Simulation summary

## Sc2Ni2Sb (P4/mbm)
a learned potential, on a structure that the potential relaxed and DFT didn't results
volume of the MLFF-optimized structure without DFT optimization: 16.68 Å³ per atom
formation energy from a machine-learning potential on its own relaxed structure without DFT relaxation: -0.676 eV/atom
MLIP energy above competing phases (MLIP-relaxed structure, no DFT relaxation): 125 meV atom⁻¹

## Na$_{2}$Au$_{3}$Cd$_{14}$ (R$\bar{3}$m, #166)
DFT-PBE results
volume per atom: 23 Å³ per atom

## Lu7Ni2Te2 (Imm2)
DFT-PBE results
volume per atom: 25 Å³ per atom
experimental value: volume 24.54 Å³/atom (diffraction)

## RbTi$_{2}$OTe$_{2}$ (P4/mmm, #123)
r2SCAN+rVV10 results
ΔH$_{f}$: -1.7 eV/atom

## Cu$_{4}$Fe$_{3}$O$_{12}$ (Im$\bar{3}$, #204)
r2SCAN+U results
crystallographic density D$_{x}$: 5.39 g/cm³
formation energy with respect to competing phases: 234 meV atom⁻¹

## HfRhGa$_{5}$ (P4/mmm, #123)
DFT-r2SCAN results
elastic shear modulus: 49 GPa
Young's modulus E: 129 GPa

## Ra$_{2}$Fe$_{2}$OSe$_{2}$F$_{2}$ (I4/mmm, #139)
DFT-r2SCAN results
volume per atom: 20 Å³ per atom

## Li2GaAlO4 (P2/m)
DFT-PBE results
volume per atom: 9 Å³ per atom

## ordered PtI$_{0.5}$Br$_{3.5}$ (P1, #1)
HSE06+D3 results
computed bandgap energy: 0.0 eV

## KNaFeO(PO$_{4}$) (Pbcm, #57)
DFT-r2SCAN results
volume per atom: 16 Å³ per atom

## Li$_{2}$Ba (I4$_{1}$/amd, #141)
DFT-r2SCAN results
crystallographic density D$_{x}$: 2.12 g/cm³
N(E$_{F}$): 0.73 per eV per atom

## ScNiAs (F-43m)
DFT-r2SCAN results
volume per atom: 16 Å³ per atom

## PtHgGa (P4/nmm, #129)
DFT-r2SCAN results
magnetic moment: 0.0 μB/atom

## AgVCl$_{6}$ (R$\bar{3}$, #148)
r2SCAN+rVV10 results
volume per atom: 22 Å³ per atom

## indium thiobromide (P2$_{1}$/c, #14)
DFT-r2SCAN results
volume per atom: 29 Å³ per atom

## uranium diantimonide (P4/nmm, #129)
DFT-r2SCAN results
crystallographic density D$_{x}$: 9.53 g/cm³
formation energy with respect to competing phases: -47 meV atom⁻¹
atomization energy per atom: 4.07 eV/atom
N(E$_{F}$): 0.50 per eV per atom
experimental value: density 10.04 g/cm³ (tetragonal)

## Pa$_{2}$IrSb$_{4}$ (P$\bar{4}$m2, #115)
DFT-PBE results
magnetic moment: 0.0 μB/atom

## Li2Y4NiO8 (C2/m)
r2SCAN+rVV10 results
volume per atom: 12 Å³ per atom

## BaCuZnAs$_{2}$ (I$\bar{4}$m2, #119)
DFT-r2SCAN results
elastic shear modulus: 24 GPa
Young's modulus E: 64 GPa

## K$_{2}$MnP (P4/nmm, #129), transition: Néel
PBE linear response, Monte Carlo results
linear-response Néel temperature T$_{N}$: 295 K

## Sr$_{2}$NiFeN$_{2}$ (P4$_{2}$/mnm, #136)
DFT-r2SCAN results
max. atomic moment: 2.09 μB
net magnetization: 0.00 T
magnitude of the spin polarisation P at the Fermi energy: 0.0 %
lowest energy among non-FM spin configurations, referenced to FM: -10 meV per magnetic atom

## TlLaO2 (R-3m)
r2SCAN+rVV10 results
crystallographic density D$_{x}$: 8.21 g/cm³

## colquiriite-type LiCaCoF$_{6}$
DFT-r2SCAN results
ΔH$_{f}$: -3.1 eV/atom

## Na$_{3}$Mg$_{2}$Cd$_{4}$P$_{5}$ (P3m1, #156)
DFT-r2SCAN results
crystallographic density D$_{x}$: 3.86 g/cm³
formation energy with respect to competing phases: 49 meV atom⁻¹
atomization energy per atom: 2.45 eV/atom

## CrGeO$_{4}$ (I4$_{1}$md, #109)
r2SCAN+rVV10 results
computed bandgap energy: 0.0 eV

## K$_{2}$CoF$_{6}$ (Fm$\bar{3}$m, #225)
r2SCAN+U results
ΔH$_{f}$: -2.5 eV/atom

## Tl$_{4}$Cr$_{8}$O$_{25}$ (Cm, #8)
r2SCAN+U results
max. atomic moment: 2.28 μB
lowest energy among non-FM spin configurations, referenced to FM: -2 meV per magnetic atom

## Cs$_{2}$Cr$_{2}$Cl$_{5}$F (Cc, #9)
a study of an altermagnet's splitting in HSE06 (with r2SCAN+U+rVV10's k-mesh correction) results
remark: from a coarse k-mesh
HSE06 mean altermagnetic band splitting: 0.057 eV

## Li2CuSb (F-43m)
DFT-PBE results
crystallographic density D$_{x}$: 5.19 g/cm³
formation energy with respect to competing phases: 10 meV atom⁻¹
atomization energy per atom: 2.79 eV/atom

## PdAsPO$_{6}$ (P312, #149)
DFT-r2SCAN results
volume per atom: 10 Å³ per atom

## Ti$_{2}$Ga$_{2}$Al$_{3}$Ge (P4mm, #99)
DFT-r2SCAN results
crystallographic density D$_{x}$: 5.21 g/cm³
formation energy with respect to competing phases: 16 meV atom⁻¹
atomization energy per atom: 4.11 eV/atom
N(E$_{F}$): 0.25 per eV per atom

## GdRh$_{2}$P$_{2}$ (P4/nmm, #129)
DFT-r2SCAN results
ΔH$_{f}$: -1.2 eV/atom